First-principles data

Compound  Space group  System  measured  Theory  Remark  Result
ordered Ga₀.₅Al₀.₅N  Pmc2₁  Sn substitutional on Ga, 1 in every 8 substituted  -  PBE+D3(BJ)  doubtful: it includes the strain energy of another functional's geometry  substitution energy 3.61 eV
Mo3 S4 Se4 W1  P3m1  Sb substitutional on Mo (site 1 of 3), 1 in every 9 substituted  -  PBE+D3(BJ)  doubtful  total spin moment per cell 0.099 μB; largest atomic spin magnetic moment 0.031 μB
(11-20) Al3 As1 P2 surface  P3m1  3.9 Å slab  -  PBEsol  -  electron affinity (EA) 3.84 eV
ordered Sc₀.₈₇₅Al₀.₁₂₅N  C2/m  neutral Sc monovacancy (site 1 of 4), 32 atoms per supercell, pure elements as reference  -  RPBE  doubtful: it includes the strain energy of another functional's geometry  E_form 8.67 eV
(010) ordered Ga₀.₅Al₀.₅Sb surface  Pmc2₁  22.5 Å slab  -  PBE  -  electron affinity (EA) 3.79 eV
(110) O1 Pa1 S1 surface  F-43m  4.2 Å slab  -  r2SCAN  -  mean nearest-neighbor separation 2.256 Å; geometric slab thickness excluding atomic radii 3.349 Å; shortest interatomic contact 2.040 Å
Cd2 I1 P1  P3m1  -  -  PET-MAD-S 1.6 (machine-learned potential)  -  lowest ω_opt(Γ) (< 0 if imaginary) 33.28 cm⁻¹
(001) tin disulfide surface  Fd-3m  7.8 Å slab  SnS2 (2H polytype, hexagonal layered, P-3m1): electron affinity 4.16 eV (single crystal, (001) face, 300 K, IPES and XPS secondary electron cut-off)  PBEsol  -  electron affinity (EA) 4.98 eV
C3 In1 Nb4  P6₃/mmc  Zr substitutional on Nb (6-fold site), Zr doping level: 12.5%  -  WC  -  density of states within about 0.4 eV of the Fermi energy 0.263 states/eV per atom
N2 Sc1 Y1  P4/mmm  neutral N monovacancy (next to 2 Sc and 4 Y), 32 atoms per supercell, pure elements as reference  -  PBEsol  -  E_form 3.38 eV
(10-10) Mg1 Tl1 Y1 surface  P-62m  13.1 Å slab  -  PBE  -  density of states within about 0.2 eV of the Fermi energy 0.661 states/eV per atom
In2Ga4SeS5  -  neutral S vacancy (site 1 of 5) in a sheet, 36-atom cell, from the pure elements  -  r2SCAN+D3(BJ)-ATM  -  E_form 3.63 eV